{"compound": "Cs3CaCu4(SO4)8", "space_group": "P1", "method": "Slack's formula on r2SCAN+U's elastic constants", "phonon thermal conductivity at T = 300 K (Slack model) [W/m·K]": 0.4}
{"compound": "PbZrO4", "space_group": "P21", "method": "HSE06", "theoretical band gap Eg [eV]": 2.71}
{"compound": "Sr16TiGe15O48", "space_group": "Fm-3m", "system": "spin-unpolarized", "method": "r2SCANh", "D_calc [g/cm³]": 6.27}
{"compound": "Ti2ZnN", "space_group": "P63/mmc", "system": "neutral N vacancy, N-rich", "method": "LDA", "energy of formation [eV]": 5.55}
{"compound": "AuBi2", "space_group": "Pa-3", "method": "r2SCAN+rVV10", "net magnetic moment μ [μ_B/atom]": 0.00}
{"compound": "LiPbI3", "space_group": "P21/m", "system": "(001) surface", "method": "r²SCAN", "surface energy γ [J m⁻²]": 0.05}
{"compound": "AgGaV2O7", "space_group": "P-1", "method": "r2SCAN+U", "O vacancy formation energy E_vac at the surface [eV]": 3.22}
{"compound": "Ti2SiAsTe2", "space_group": "P-4m2", "system": "(001)-oriented surface", "method": "RPBE", "RPBE adsorption energy of H [eV]": 0.689, "RPBE adsorption energy of CO [eV]": -0.01, "DFT-RPBE adsorption energy of atomic hydrogen minus that of CO [eV]": 0.70}
{"compound": "Ga2V3O8", "space_group": "Cmce", "method": "HSE06", "theoretical direct gap Eg^dir [eV]": 1.05}
{"compound": "Y3Fe5O12", "space_group": "Ia-3d", "method": "r2SCAN+U", "E_f [eV/atom]": -2.58, "observed": "formation enthalpy -4980 kJ/mol (cubic garnet, powder, 298 K, oxide melt drop solution calorimetry)"}
{"compound": "beta-TiCu4", "system": "(010)-oriented surface", "method": "r²SCAN", "surface energy γ [J m⁻²]": 1.76}
{"compound": "BaPbSi2O6", "space_group": "P2_1", "method": "r²SCAN", "net magnetic moment μ [μ_B/atom]": 0.00}
{"compound": "TaBSe", "space_group": "Cmcm", "method": "r2SCAN+rVV10", "E_f [eV/atom]": -0.55}
{"compound": "RuIn2", "space_group": "Fddd", "system": "(111) surface", "method": "r²SCAN", "vacuum work function [eV]": 4.32}
{"compound": "ZrNiIr", "space_group": "Imma", "system": "slab: large", "method": "RPBE", "remark": "+1.06 eV and +0.93 eV on other faces", "RPBE adsorption energy of C [eV]": 1.30}
{"compound": "TlDyS2", "space_group": "R-3m", "method": "r2SCAN+rVV10", "bulk modulus B0 [GPa]": 53}